Computed values

formula	symmetry	case	method	remark	result	measured
SiO2	P213, No. 198	-	WC	-	calculated E_g^dir 5.720 eV	SiO2 (P42/mnm): optical gap = 8.75 eV (single crystal, 290 K, optical absorption threshold)
Y2AsPO8	I-42d, No. 122	-	HSEsol	-	calculated energy gap 6.1 eV	-
WMo3S8	-	2D sheet	DFT-PBE	-	calculated E_g^dir 1.678 eV	-
pyrochlore Sn2Ta2O7	-	-	DFT-PBEsol	-	formation energy -2.3 eV atom⁻¹	-
HgCd2Zn2S5	R3m, No. 160	(0001)-plane biaxial strain: +3%, cell clamped out of plane	DFT-PBE	-	mean nearest-neighbour distance 2.485 angstrom; minimum distance from Cd to its nearest neighbors 2.579 angstrom; longest Cd bond length in the first coordination shell 2.593 angstrom	-
Mg3CdZn4O8	Pm, No. 6	-	DFT-PBE	-	minimum distance from Mg to its nearest neighbors 1.939 angstrom; longest Mg bond length in the first coordination shell 2.037 angstrom	-
Nb3W3C5	Cm, No. 8	-	TPSS	-	calculated energy gap 0.0 eV	-
CsFeBr4	P4/mmm, No. 123	-	SevenNet-l3i5 (machine-learned potential)	-	Γ-point frequency of the computational cell's topmost phonon branch 265.7 cm⁻¹	-
WMoTe4	P-6m2, No. 187	(0001)-plane biaxial strain: +3%, cell clamped out of plane	GW (G0W0@PBE)	-	calculated energy gap 0.9 eV	-
CdZn3O4	R3m, No. 160	(0001) biaxial strain, ε = -1.5%	DFT-PBEsol	-	average volume per atom 13 Å3/atom	-
AuVO2	R-3m	spins ferromagnetic	DFT (LDA)	-	DOS near E_F (about ±0.4 eV) 0.519 states/eV per atom; spin polarization P close to the Fermi level 49.60 %; maximum local spin moment 0.910 μ_B	-
La2ScAlO6	P4/mmm, No. 123	in the La2LuAlO6 lattice	DFT-r2SCAN	-	effective mass of electrons 0.65 mₑ	-
NbMoTe4	-	2D sheet, under an in-plane biaxial strain of -0.5%	DFT-PBEsol	-	DOS near E_F (about ±0.2 eV) 0.335 states/eV per atom	-
MgCd2MnS4	Pm, No. 6	-	DFT-PBEsol	-	lowest optical phonon frequency at Γ (imaginary shown as negative) 41.62 cm⁻¹	-
Mo3ReS8	Pmm2	-2% biaxial strain in the (010) plane	GFN1-xTB (tight binding)	doubtful: it relaxed to a cell whose proportions differ from the given one's by over 8%	calculated energy gap 0.0 eV	-
Zn3PAs	Cmme, No. 67	pressurized to 16 GPa	DFT (LDA)	-	average volume per atom 16 Å3/atom	-